{"compound": "MoV2O8", "system": "freestanding sheet", "method": "HSE06 hybrid DFT", "computed widest band gap in the vicinity of the Fermi level [eV]": 2.488, "computed electronic gap between occupied and empty levels [eV]": 2.488}
{"compound": "w-aluminum nitride", "method": "revPBE", "computed widest band gap in the vicinity of the Fermi level [eV]": 4.064, "computed electronic gap between occupied and empty levels [eV]": 4.064, "measured": "band gap = 6.2 eV (adamantine, 300 K)"}
{"compound": "ordered W0.5Mo0.5S2", "space_group": "P-6m2", "system": "under +3% of biaxial strain in the (0001) plane", "method": "HSE06 hybrid DFT", "computed widest band gap in the vicinity of the Fermi level [eV]": 0.921, "computed electronic gap between occupied and empty levels [eV]": 0.921, "measured": "unstrained W0.5Mo0.5S2 (alloy, P63/mmc): band gap = 1.4 eV (photoluminescence at ambient conditions)"}
{"compound": "BaSrZrTiO6", "space_group": "P42/m", "system": "V substituting for Zr, 1 in 4", "method": "DFT (PBEsol)", "computed widest band gap in the vicinity of the Fermi level [eV]": 1.456, "computed electronic gap between occupied and empty levels [eV]": 0.134}
{"compound": "boron nitride (BN)", "space_group": "Cmc21", "system": "under -3% of biaxial strain in the (10-10) plane", "method": "HSE06@PBE", "computed widest band gap in the vicinity of the Fermi level [eV]": 6.415, "computed electronic gap between occupied and empty levels [eV]": 6.415, "measured": "unstrained BN (h-BN, P63/mmc): band gap = 6.1 eV"}
{"compound": "SnSiGe2", "space_group": "P-4m2", "method": "PBEsol0", "computed widest band gap in the vicinity of the Fermi level [eV]": 1.284, "computed electronic gap between occupied and empty levels [eV]": 1.284}
{"compound": "Mg2CdZnO4", "space_group": "P3m1", "system": "neutral Zn vacancy, 32-atom cell", "method": "HSE06+D3(BJ)", "computed widest band gap in the vicinity of the Fermi level [eV]": 1.925, "computed electronic gap between occupied and empty levels [eV]": 0.379, "total magnetization of the cell [μ_B]": 1.996, "maximum local spin moment [μ_B]": 0.394}
{"compound": "HfZrSSe3", "space_group": "P3m1", "system": "neutral Se-on-S antisite, under +0.75% of biaxial strain in the (0001) plane, 24-atom cell", "method": "DFT (PBE)", "computed widest band gap in the vicinity of the Fermi level [eV]": 0.241, "computed electronic gap between occupied and empty levels [eV]": 0.241}
{"compound": "alpha-silver gallium oxide", "space_group": "R-3m", "system": "S_O defect, 1 in 14", "method": "PBE0@PBE", "computed widest band gap in the vicinity of the Fermi level [eV]": 2.571, "computed electronic gap between occupied and empty levels [eV]": 2.571, "measured": "undoped AgGaO2 (R-3m): optical gap = 2.4 eV (powder, optical onset)"}
{"compound": "Ba4Ta2O9", "space_group": "P63/m", "system": "Sr substituting for Ba (site 3 of 3), 1 in 8", "method": "PBE0@PBE", "computed widest band gap in the vicinity of the Fermi level [eV]": 6.648, "computed electronic gap between occupied and empty levels [eV]": 6.648}
{"compound": "bismuth niobate (BiNbO4)", "space_group": "P2/c", "system": "Ta_Nb defect, 1 in 4", "method": "HSE06@PBE", "computed widest band gap in the vicinity of the Fermi level [eV]": 3.735, "computed electronic gap between occupied and empty levels [eV]": 3.735, "measured": "undoped BiNbO4 (phase not stated): band gap = 2.6 eV"}
{"compound": "YInO3", "space_group": "R32", "method": "HSE06@PBE", "computed widest band gap in the vicinity of the Fermi level [eV]": 4.148, "computed electronic gap between occupied and empty levels [eV]": 4.148, "measured": "YInO3 (P63cm): band gap = 3.8 eV (powder, diffuse reflectance edge)"}
{"compound": "Hf2S3Se", "space_group": "P3m1", "system": "neutral S vacancy (site 2 of 3), 24-atom cell", "method": "HSEsol", "remark": "doubtful: the moment doesn't fit the electron count, so bands are partly filled on this k-mesh", "computed widest band gap in the vicinity of the Fermi level [eV]": 0.505, "computed electronic gap between occupied and empty levels [eV]": 0.000, "total magnetization of the cell [μ_B]": 1.5, "maximum local spin moment [μ_B]": 0.191}
{"compound": "HfSnGe2O8", "space_group": "C222", "system": "neutral Sn-on-Ge antisite, 36-atom cell", "method": "DFT (PBEsol)", "computed widest band gap in the vicinity of the Fermi level [eV]": 1.955, "computed electronic gap between occupied and empty levels [eV]": 1.955}
{"compound": "Bi2Sb2S3Te3", "space_group": "Cm", "system": "V_Sb^0 defect (site 2 of 2), 30-atom cell", "method": "PBE+D3(BJ)", "computed widest band gap in the vicinity of the Fermi level [eV]": 0.322, "computed electronic gap between occupied and empty levels [eV]": 0.000}
{"compound": "HfZrS2Se2", "space_group": "P3m1", "system": "under +1% of biaxial strain in the (0001) plane", "method": "r2SCAN+rVV10", "computed widest band gap in the vicinity of the Fermi level [eV]": 0.905, "computed electronic gap between occupied and empty levels [eV]": 0.905}
{"compound": "TiZr2HfO8", "space_group": "Cmmm", "system": "N_O defect (next to 1 Hf and 2 Zr), 1 in 16", "method": "DFT (PBEsol)", "computed widest band gap in the vicinity of the Fermi level [eV]": 1.919, "computed electronic gap between occupied and empty levels [eV]": 0.370}
{"compound": "ordered PbS0.5Se0.5", "space_group": "R-3m", "system": "V_Se^0 defect, 28-atom cell", "method": "HSE06 hybrid DFT", "computed widest band gap in the vicinity of the Fermi level [eV]": 0.626, "computed electronic gap between occupied and empty levels [eV]": 0.626, "measured": "undoped PbS0.5Se0.5 (alloy, Fm-3m): band gap = 0.33 eV (300 K)"}
{"compound": "NbTaLi2O6", "space_group": "R3", "system": "Hg_Li defect (site 2 of 2), 1 in 8", "method": "DFT (PBE)", "computed widest band gap in the vicinity of the Fermi level [eV]": 2.914, "computed electronic gap between occupied and empty levels [eV]": 0.000}
{"compound": "Li4H3O3Br", "space_group": "P21/m", "system": "Co_Li defect (site 1 of 3), 12.5% Co", "method": "PBE0", "remark": "doubtful", "computed widest band gap in the vicinity of the Fermi level [eV]": 2.728}
{"compound": "AlGaIn2O6", "space_group": "P-6m2", "system": "V_O^0 defect (next to 3 Ga), 30-atom cell", "method": "HSE06@PBE", "computed widest band gap in the vicinity of the Fermi level [eV]": 2.524, "computed electronic gap between occupied and empty levels [eV]": 2.524}
{"compound": "beta-silicon nitride", "system": "V_Si^0 defect, 28-atom cell", "method": "DFT (PBEsol)", "remark": "doubtful: the moment doesn't fit the electron count, so bands are partly filled on this k-mesh", "computed widest band gap in the vicinity of the Fermi level [eV]": 3.429, "computed electronic gap between occupied and empty levels [eV]": 0.000, "measured": "undoped Si3N4 (amorphous): band gap = 5.0 eV (approximate value)"}
{"compound": "Nb2Ba4O9", "space_group": "P63/m", "method": "DFT-LDA", "computed widest band gap in the vicinity of the Fermi level [eV]": 3.556, "computed electronic gap between occupied and empty levels [eV]": 3.556}
{"compound": "CdCaO2", "space_group": "P4/mmm", "system": "Ga_Cd defect, under +3.6% of biaxial strain in the (001) plane, 1 in 8", "method": "r2SCAN meta-GGA", "computed widest band gap in the vicinity of the Fermi level [eV]": 0.424, "computed electronic gap between occupied and empty levels [eV]": 0.000, "measured": "undoped Cd0.5Ca0.5O (alloy, Fm-3m): optical gap = 2.83 eV"}
{"compound": "Zn6S5Se", "space_group": "P3m1", "system": "neutral S vacancy (site 4 of 5), 36-atom cell", "method": "DFT (PBE)", "computed widest band gap in the vicinity of the Fermi level [eV]": 1.486, "computed electronic gap between occupied and empty levels [eV]": 1.486}
{"compound": "Ge2SiN4", "space_group": "I-42d", "system": "Ga substituting for Ge, 1 in 8", "method": "HSE06 hybrid DFT", "computed widest band gap in the vicinity of the Fermi level [eV]": 3.585, "computed electronic gap between occupied and empty levels [eV]": 0.000, "total magnetization of the cell [μ_B]": 1, "maximum local spin moment [μ_B]": 0.153}
{"compound": "Si6C5Ge", "space_group": "R3", "method": "PBE+D3", "computed widest band gap in the vicinity of the Fermi level [eV]": 1.539, "computed electronic gap between occupied and empty levels [eV]": 1.539}
{"compound": "aluminum niobate (AlNbO4)", "space_group": "Cmmm", "method": "HSE03", "computed widest band gap in the vicinity of the Fermi level [eV]": 2.666, "computed electronic gap between occupied and empty levels [eV]": 2.666}
{"compound": "stishovite (silica)", "space_group": "P42/mnm", "method": "r2SCAN meta-GGA", "computed widest band gap in the vicinity of the Fermi level [eV]": 6.377, "computed electronic gap between occupied and empty levels [eV]": 6.377, "measured": "optical gap = 8.75 eV (single crystal, 290 K, optical absorption threshold)"}
{"compound": "ordered Ge0.3Si0.7", "space_group": "C2", "system": "V_Si^0 defect (site 3 of 4), 30-atom cell", "method": "mBJ", "computed widest band gap in the vicinity of the Fermi level [eV]": 0.468, "computed electronic gap between occupied and empty levels [eV]": 0.000, "measured": "Ge0.3Si0.7 (alloy, amorphous): optical gap = 1.5 eV (film, hydrogenated (a-Si1-xGex:H))"}
{"compound": "NiMg3F8", "space_group": "P2/m", "system": "O_F defect (site 2 of 4), 6.25% O", "method": "HSE06 hybrid DFT", "remark": "doubtful", "computed widest band gap in the vicinity of the Fermi level [eV]": 3.344}
{"compound": "wurtzite zinc sulfide", "system": "Cl_S defect, 1 in 18", "method": "r2SCAN meta-GGA", "computed widest band gap in the vicinity of the Fermi level [eV]": 2.645, "computed electronic gap between occupied and empty levels [eV]": 0.000, "measured": "undoped ZnS (2H, P63mc): band gap = 3.91 eV (2 K, gap at Gamma)"}